Computed values

| formula | symmetry | system | method | remark | result | observed |
|---|---|---|---|---|---|---|
| tetragonal iron fluoride FeF3 | I41/amd, tetragonal | - | r²SCAN+rVV10 | - | maximum spin magnetic moment on a single atom 4.150 Bohr magnetons | FeF3 (Fd-3m): ordered moment = 3.32 μB (for Fe, by neutron scattering) |
| orthorhombic LaTiO3 | Pnma | (100) surface, 11.2 Å film | DFT-r2SCAN | - | work function 2.74 eV | - |
| tetragonal intermetallic NbPdZn2(110) slab | P4/mmm, tetragonal | 6.1 Å slab | rMS-RPBEl | doubtful | N(E) within ~0.2 eV of E_F 0.772 states/eV per atom | - |
| orthorhombic perovskite AlO3Sc | - | hafnium substituting for aluminum, 1 of 8 replaced | DFT-HSE06 | - | lattice constant a 5.315 angstrom; lattice constant b 7.261 angstrom; c-axis length 4.963 angstrom; mean dopant-site bond length (CN = 6) 2.066 angstrom; volumetric strain based on volume per atom 3.530 % | - |
| RbHS | Cmcm | neutral H interstitial, 24-atom cell, from the pure elements | SevenNet-0+D3(BJ) (machine-learned potential) | - | energy of formation 1.05 eV | - |
| tetragonal magnesium mercury selenide MgHgSe2 | I-42d, tetragonal | - | DFT-PBEsol | - | mean atomic volume 27.4 Å^3/atom | - |
| tetragonal cesium potassium sulfide Cs3KS2 | P-4m2, tetragonal | barium substituting for cesium (site 2 of 3), 1 of 12 replaced | DFT-r2SCAN | - | substitution energy 0.14 eV | - |
| orthorhombic calcium titanium oxide CaTiO3 | Imma, orthorhombic | phosphorus substituting for oxygen (4-fold site), 1 of 24 replaced | DFT-r2SCAN | - | total spin moment per cell 1 Bohr magnetons; maximum spin magnetic moment on a single atom 0.425 Bohr magnetons | - |
| Ag2CuAl | P4mm | (110) surface, 4.3 Å film | DFT-PBEsol | - | work function 4.51 eV | - |
| L12 Fe3Pt | - | gallium substituting for iron, 1 of 24 replaced | MACE-MPA-0 (machine-learned potential) | - | substitution energy -0.77 eV | - |
| tetragonal intermetallic FeRhAl2 | P4/mmm, tetragonal | - | MACE-MPA-0 (machine-learned potential) | - | ΔE_f -0.73 eV atom⁻¹ | - |
| intermetallic ZnIn8 | - | (100)-oriented film, thickness ≈ 10 Å, indexed as {110} in the underlying cubic cell, Mg substituted for the outermost In | DFT-PBEsol | - | mean distance to the closest neighbouring atom 3.068 angstrom; geometric thickness (center to center of the outermost atoms) 7.744 angstrom; first-neighbor distance from a substitutional site to the film's host atoms 3.028 angstrom | - |
| CuI | P-3m1 | sheet, 2 layers | DFT (LDA) | - | VBM depth below vacuum 5.01 eV | CuI (F-43m): ionisation energy = 6 eV (photoemission threshold) |
| Ag8Sn | I4/mmm | Cu substituting for Ag (next to 10 Ag and 2 Sn), 1 in 24 | r²SCAN+SOC | - | N(E) within ~0.4 eV of E_F 0.264 states/eV per atom | - |
| Co6ZrSi4 | P-6m2 | neutral Si vacancy (6-fold site), 33-atom cell | r²SCAN+rVV10 | doubtful | N(E) within ~0.4 eV of E_F 0.537 states/eV per atom; DOS spin polarization near E_F -10.59 %; total spin moment per cell 5.152 Bohr magnetons; maximum spin magnetic moment on a single atom 1.445 Bohr magnetons | - |
| BaSrF2 | R-3m | - | DFT-PBEsol | - | mean atomic volume 27.5 Å^3/atom | - |